HSE06 hybrid DFT run on Pb3CdS2Se2 (No. 166), (10-10) surface plane, t_film = 3.6 Å finished: EA = 4.04 eV
HSE06 hybrid DFT run on Ruddlesden-Popper Ba2SnO4 (I4/mmm), (100) surface, 4.2 Å film finished: EA = 1.49 eV
HSE06 hybrid DFT run on CaMg5Se6 (C2/m), (010) surface, 5.9 Å film finished: EA = 4.40 eV
r2SCAN+D4 run on ordered In0.75Al0.25P (No. 166), (11-20) surface plane, t_film = 3.8 Å finished: EA = 4.63 eV
TASK run on WMo2Se4Te2 (No. 8), 2D form, 2 monolayers (remark: doubtful) finished: EA = 4.52 eV
DFT-LDA run on InGa4N2As3 (No. 160), (11-20) surface plane, t_film = 7.4 Å finished: EA = 4.04 eV
MS-B86bl run on HfSnSe4 (hafnium tin selenide) (No. 11), 2D form, 1 monolayer finished: EA = 4.97 eV
r2SCAN+rVV10 run on MnSn2O2Cl2 (No. 12), 2D form, 1 monolayer (remark: not the ground state) finished: EA = 3.37 eV
r2SCAN+D4 run on CdZn2Se3 (cadmium zinc selenide) (No. 11), 2D form, 2 monolayers finished: EA = 4.03 eV
GGA-PBEsol run on MgCd2Se3 (magnesium cadmium selenide) (No. 44), (010) surface plane, t_film = 12.8 Å finished: EA = 4.44 eV
sX-LDA run on ordered Mg0.5Hg0.5I (No. 166), (11-20) surface plane, t_film = 10.2 Å finished: EA = 3.39 eV
HSE12 run on CoAsO4 (No. 74), (110) surface plane, t_film = 10.0 Å finished: EA = 4.07 eV
r2SCAN+D3(BJ) run on delafossite ScAgO2 (No. 166), (11-20) surface plane, t_film = 4.8 Å finished: EA = 2.26 eV
N12-SX run on PoGa2Se4 (No. 87), (100) surface plane, t_film = 11.3 Å finished: EA = 4.22 eV
vdW-DF2 run on K2CdGeO4 (No. 82), (100) surface plane, t_film = 5.9 Å finished: EA = 2.80 eV
GGA-PBEsol run on BiAlO3 (Pcca), (001) surface, 9.8 Å film finished: EA = 3.92 eV
r2SCAN+rVV10 run on ordered SnS0.5Se1.5 (No. 8), 2D form, 2 monolayers (remark: doubtful) finished: EA = 5.21 eV
HISS run on ordered PtS0.5Se1.5, 2D form finished: EA = 4.13 eV
HISS run on SnS (P4/nmm), (100) surface, 10.4 Å film finished: EA = 3.78 eV; vs lab value: SnS (orthorhombic (GeS-type, Pnma)): electron affinity 3.78 eV ((100) face, photoemission plus optical absorption)
vdW-DF-C09 run on RbLuO2 (P63/mmc), (11-20) surface, 6.8 Å film finished: EA = 0.63 eV
r2SCAN+rVV10 run on PbCdSnS3 (lead cadmium tin sulfide) (No. 156), (11-20) surface plane, t_film = 8.1 Å finished: EA = 3.26 eV
MS1 run on ordered AlP0.5As0.5 (No. 31), (100) surface plane, t_film = 3.9 Å finished: EA = 3.55 eV
HISS run on rubidium trichlorostannate (RbSnCl3) (No. 38), (010) surface plane, t_film = 15.2 Å (remark: doubtful: the cells may differ in a second way, such as a distortion that only some of them made, so their differences needn't come from the stated change) finished: EA = 2.64 eV
GGA-PBEsol run on ordered Ga0.6Al0.4P0.2As0.8 (No. 8), (010) surface plane, t_film = 4.0 Å finished: EA = 3.76 eV
GGA-PBEsol run on Cd4ZnS4Te (I-4m2), (100) surface, 6.2 Å film finished: EA = 4.06 eV
r2SCAN meta-GGA run on Sr2Sb2Te (No. 139), (100) surface plane, t_film = 8.6 Å finished: EA = 3.78 eV
r2SCAN+D3(BJ)-ATM run on Zr2N2O (C2/m), (010) surface, 4.3 Å film finished: EA = 2.20 eV
GGA-PBEsol run on ordered In0.8Al0.2N (No. 8), (010) surface plane, t_film = 5.1 Å finished: EA = 4.59 eV
rVV10 run on ordered GaSe0.75S0.25 (No. 12), 2D form, 1 monolayer (remark: doubtful) finished: EA = 4.24 eV
GGA-PBEsol run on ordered Hg0.25Zn0.75S0.75Te0.25 (No. 156), (11-20) surface plane, t_film = 8.0 Å finished: EA = 4.08 eV
r2SCAN meta-GGA run on Cu2ZnGeS2Se2 (No. 31), (010) surface plane, t_film = 13.2 Å finished: EA = 4.10 eV
TASK run on WSSe (Pm), sheet, 1 layer finished: EA = 3.56 eV